DFT results

With DFT-PBE, we obtain for monoclinic Cs4PbSnSe6 (Cm) a volume of 43.5 Å³/atom.

With rev-vdW-DF2, we obtain for trigonal Mo4S4SeTe3 (P3m1) a volume of 20.8 Å³/atom.

With SevenNet-0 (machine-learned potential), we obtain for FeSe (P63/mmc) a volume of 15.8 Å³/atom. Experiment gives FeSe (P63/mmc) a volume of 17.06 Å³/atom (diffraction).

Calculations on WC-type TaC with DFT-PBEsol yield a volume of 11.3 Å³/atom. In experiments on TaC (Fm-3m), the volume is 11.04 Å³/atom (diffraction).

Calculations on trigonal In4Se3S (P3m1) with PET-OMAD-S+D3(BJ) (machine-learned potential) yield a volume of 26.6 Å³/atom.

With DFT-PBE, we obtain for monoclinic TiSi2O6 (C2) a volume of 15.4 Å³/atom.

Calculations on CaCd9Co2 (P6/mmm) with DFT-PBE yield a volume of 20.1 Å³/atom.

With DFT-PBE, we obtain for cubic perovskite SrNbO3 ((001) in-plane biaxial strain of +2.4%) a volume of 13.9 Å³/atom. In experiments on unstrained SrNbO3 (Pnma), the volume is 13.07 Å³/atom (diffraction).

With DFT-PBEsol, we obtain for Cd7ZnS4Te4 (R3m) a volume of 28.5 Å³/atom.

Calculations on tetragonal Ba2ZrTiO6 (P4/mmm) with MACE-MPA-0 (machine-learned potential) yield a volume of 14.3 Å³/atom.

With DFT-PBE, we obtain for cubic Cd2HfZrO6 (Fm-3m) a volume of 14.0 Å³/atom.

Calculations on monoclinic InAl2N3 (Cm) ((010) in-plane biaxial strain of -1.2%) with DFT-PBE yield a volume of 12.1 Å³/atom.

Calculations on monoclinic SnZnSi2O6 (C2/c) with CHGNet 0.3.0 (machine-learned potential) yield a volume of 14.2 Å³/atom.

With DFT-r2SCAN, we obtain for Ru2Ni (P4/nmm) a volume of 12.6 Å³/atom.

Calculations on trigonal YLuO3 (P3m1) with CHGNet 0.3.0 (machine-learned potential) yield a volume of 13.3 Å³/atom.

With DFT-r2SCAN, we obtain for trigonal Sn2Si5Ge (P3m1) a volume of 23.8 Å³/atom.

Calculations on monoclinic Bi4Ti3O12 (C2/m) ((001) in-plane biaxial strain of +1.6%) with DFT-PBE yield a volume of 13.7 Å³/atom. Experiment gives unstrained Bi4Ti3O12 (Fmmm) a volume of 12.97 Å³/atom (diffraction).

With DFT-r2SCAN, we obtain for hexagonal RbAu4Al6 (P-6m2) a volume of 18.6 Å³/atom.

Calculations on fluorite CdF2 (Fm-3m) (+2% biaxial strain in the (111) plane) with PET-OMat-S (machine-learned potential) yield a volume of 14.0 Å³/atom. As measured, unstrained CdF2 (Fm-3m) has a volume of 13.03 Å³/atom (diffraction).

Calculations on tetragonal HfMoN2 (P4/mmm) with DFT-PBEsol yield a volume of 10.6 Å³/atom.

Calculations on rhombohedral AlCu (R-3m) ((10-10) in-plane biaxial strain of +0.8%) with DFT-PBE yield a volume of 13.9 Å³/atom. When unstrained AlCu (C2/m) is measured, the volume is 14.03 Å³/atom (diffraction).

Calculations on orthorhombic Sr2RuO2S2 (Imm2) (under uniaxial strain of +1.5% in the [001] direction) with DFT-PBE yield a volume of 18.7 Å³/atom.

Calculations on orthorhombic Nb2TiVSi4 (Pmm2) (under uniaxial strain of +1.2% in the [100] direction) with MACE-MPA-0 (machine-learned potential) (remark: doubtful: it relaxed to a cell whose proportions differ from the given one's by over 8%) yield a volume of 15.0 Å³/atom.

With DFT-r2SCAN, we obtain for KSn2Cl5 (I4/mcm) a volume of 28.1 Å³/atom.